| compound | symmetry | case | functional | remark | result | expt. |
|---|---|---|---|---|---|---|
| Ge2AlTaO6 | R-3 | R-3 order with 100% unlike pairs | r2SCAN+rVV10 | - | hole effective mass (harmonic mean over directions) 0.608 m0 | - |
| cubic NaCs<sub>2</sub>NF<sub>6</sub> | Fm-3m | pressure: 6 GPa | DFT-PBEsol | doubtful | hole effective mass (harmonic mean over directions) 6.379 m0 | - |
| monoclinic Ni<sub>4</sub>PtFe<sub>3</sub> | C2/m | biaxial ε<sub>∥</sub> = -4.5%, (010) plane | PET-OMat-S (machine-learned potential) | - | volume 11 A^3/atom | - |
| cubic CdSe | I-43m | - | DFT-HSE06 | - | photon energy at which the absorption coefficient reaches 10 μm⁻¹ 2.951 eV; optical reflectivity at a wavelength of 589 nm 19.43 %; n at 589 nm 2.556; extinction coefficient κ (λ = 589 nm) 0.212; n at 193 nm 1.709; extinction coefficient κ (λ = 193 nm) 1.687 | CdSe (P63mc): refractive index = 2.6 (300 K, near the band gap, on its long-wavelength side) |
| ZrFeRhTl | F-43m | - | PBEsol+SOC | - | theoretical band gap 0.0 eV | - |
| monoclinic Al<sub>2</sub>TeS<sub>4</sub> | C2/m | at the lattice parameters of In<sub>2</sub>TeS<sub>4</sub> | r2SCAN+D3(BJ) | - | modulus of rigidity (Hill average) 10.80 GPa; polycrystalline Young's modulus (Hill) 23.48 GPa; ν<sub>H</sub> 0.087 | - |
| monoclinic Cr<sub>2</sub>GaNaO<sub>8</sub> | C2/m | biaxial ε<sub>∥</sub> = +1.2%, (100) plane | DFT-HSE06 | - | theoretical min. direct gap 3.753 eV; strain energy E<sub>s</sub> 1.143 meV/atom; mean biaxial stress (tension positive) 1.312 GPa | - |
| orthorhombic Cs<sub>4</sub>Ge<sub>2</sub>Cl<sub>4</sub>IBr<sub>3</sub> | Amm2 | - | DFT-HSE06 | doubtful | extinction coefficient κ (λ = 193 nm) 0.567 | - |
| In2Ga3As5 | Imm2 | - | MACE-MPA-0 (machine-learned potential) | without LO-TO splitting | highest-frequency Γ mode without LO–TO splitting 239 cm^-1 | In0.4Ga0.6As (alloy, F-43m): highest zone-centre phonon = 260 cm⁻¹ (far-infrared reflectivity) |
| BaAuPdGe2 | I-4m2 | - | DFT-PBEsol | - | volume 21 A^3/atom | - |
| monoclinic Ti<sub>2</sub>Si<sub>2</sub>O<sub>7</sub> | C2/m | - | DFT (LDA) | - | density of electronic states g(E) within roughly 0.4 eV on either side of the Fermi level 0.619 states/eV per atom; spin polarization around the Fermi energy 21.03 %; highest spin magnetic moment among all atomic sites 0.314 Bohr magnetons | - |
| orthorhombic Zn<sub>3</sub>SeTe<sub>2</sub> | C222 | biaxial ε<sub>∥</sub> = +0.75%, (001) plane | DFT-HSE06 | - | longest Zn–neighbour distance in the first coordination sphere 2.693 Å; perpendicular strain ε<sub>⊥</sub> along the (001) normal -0.630 % | - |
| trigonal ordered TiS<sub>1.5</sub>Se<sub>0.5</sub> | P3m1 | - | rev-vdW-DF2 | - | density of electronic states g(E) within roughly 0.2 eV on either side of the Fermi level 0.542 states/eV per atom | - |
| tetragonal Pb<sub>3</sub>Cd<sub>3</sub>LaCe | P-4m2 | biaxial ε<sub>∥</sub> = +2.4%, (100) plane | SevenNet-0 (machine-learned potential) | - | volume 29 A^3/atom | - |
| monoclinic Al<sub>2</sub>PtCo | P2<sub>1</sub> | uniaxially strained by +1.5% along [100] | DFT-HSE06 | doubtful | strain energy E<sub>s</sub> 2.270 meV/atom; σ (uniaxial, tension positive) 3.523 GPa | - |
| hexagonal Pb<sub>8</sub>Co | P-62m | - | vdW-DF3-opt2 | - | density of electronic states g(E) within roughly 0.2 eV on either side of the Fermi level 0.571 states/eV per atom | - |
| tetragonal FeCs<sub>2</sub>F<sub>5</sub> | P4/mmm | - | DFT-PBEsol | - | aggregate shear-wave velocity V<sub>S</sub> 1.797 km/s; Debye temperature (elastic) 214.6 K | - |
| rhombohedral Al<sub>2</sub>Mg<sub>3</sub>S<sub>6</sub> | R3 | at the lattice parameters of Mg<sub>3</sub>Al<sub>2</sub>Se<sub>6</sub> | PET-OMAD-S (machine-learned potential) | - | C<sub>44</sub> 11.97 GPa; ν<sub>H</sub> 0.228; longitudinal wave velocity of the polycrystalline aggregate 4.984 km/s; aggregate shear-wave velocity V<sub>S</sub> 2.958 km/s; Debye temperature (elastic) 329.0 K | - |
| orthorhombic Co<sub>4</sub>Nb<sub>3</sub>Ge<sub>4</sub> | Immm | - | SevenNet-l3i5 (machine-learned potential) | - | modulus of rigidity (Hill average) 61.45 GPa; polycrystalline Young's modulus (Hill) 166.9 GPa; ν<sub>H</sub> 0.358; longitudinal wave velocity of the polycrystalline aggregate 5.675 km/s; aggregate shear-wave velocity V<sub>S</sub> 2.671 km/s; Debye temperature (elastic) 370.4 K | - |
| monoclinic ordered TaW<sub>0.25</sub>Mo<sub>0.75</sub> | C2/m | - | DFT-PBEsol | - | density of electronic states g(E) within roughly 0.4 eV on either side of the Fermi level 0.744 states/eV per atom; relative energy vs. Pmmm ordering 0.234 meV/atom | - |
| cubic Sn<sub>2</sub>La<sub>2</sub>O<sub>7</sub> | Fd-3m | uniaxially strained by +3% along [110] | G0W0+BSE | - | index of refraction n at a wavelength of 589 nm accounting for electron-hole attraction 2.077 | - |
| double perovskite RuLa<sub>2</sub>LiO<sub>6</sub> | - | uniaxially strained by +2% along [100] | DFT-PBEsol | - | highest spin magnetic moment among all atomic sites 1.869 Bohr magnetons; strain energy E<sub>s</sub> 1.915 meV/atom; σ (uniaxial, tension positive) 2.726 GPa | unstrained RuLa2LiO6 (P21/c): ordered moment = 2.2 μB (for Ru, give or take 0.2, by neutron diffraction) |
| orthorhombic CdPb<sub>3</sub>Se<sub>4</sub> | Amm2 | - | DFT (LDA) | - | hole effective mass (harmonic mean over directions) 0.188 m0 | - |
| Ti3In | I4/mmm | - | DFT-r2SCAN | - | unit-cell parameter a 4.053 Å; unit-cell edge length c 8.780 Å; theoretical density 5.951 g/cm³; average nearest-neighbor distance ⟨d<sub>NN</sub>⟩ 2.866 Å | - |
| Y2SiCrO8 | #82 | under 2 GPa | revPBE0 | - | photon energy at which the absorption coefficient reaches 10 μm⁻¹ 2.931 eV; optical reflectivity at a wavelength of 589 nm 15.54 %; n at 589 nm 2.301; extinction coefficient κ (λ = 589 nm) 0.000; n at 193 nm 1.762; extinction coefficient κ (λ = 193 nm) 0.571 | - |
| orthorhombic Ga<sub>3</sub>Sc<sub>4</sub>Ge | Pmm2 | - | DFT-PBEsol | - | volume 19 A^3/atom | - |
| monoclinic BiYNa<sub>2</sub>O<sub>4</sub> | P2/m | - | OFR2 | - | hole effective mass (harmonic mean over directions) 1.022 m0 | - |
| hexagonal FeScSb | P6<sub>3</sub>mc | - | SevenNet-0 (machine-learned potential) | doubtful: it relaxed to a cell whose proportions differ from the given one's by over 8% | C<sub>44</sub> 37.14 GPa; ν<sub>H</sub> 0.336; longitudinal wave velocity of the polycrystalline aggregate 4.371 km/s; aggregate shear-wave velocity V<sub>S</sub> 2.170 km/s; Debye temperature (elastic) 274.0 K | - |
| tetragonal VPO<sub>5</sub> | P4<sub>2</sub>/mbc | uniaxially strained by +1% along [001] | DFT-r2SCAN | - | theoretical min. direct gap 2.109 eV | - |
| fcc Ru | - | biaxial ε<sub>∥</sub> = -1%, (111) plane | DFT-PBEsol | - | volume 13 A^3/atom | unstrained Ru (P63/mmc): volume = 13.55 Å³/atom (diffraction) |
| SnTe2 | Pa-3 | started as pyrite | rVV10 | doubtful | density of electronic states g(E) within roughly 0.4 eV on either side of the Fermi level 0.570 states/eV per atom | - |
| orthorhombic Zn<sub>2</sub>MgCaSe<sub>4</sub> | Imm2 | - | DFT-HSE06 | - | relative energy vs. Amm2 ordering 4.526 meV/atom | - |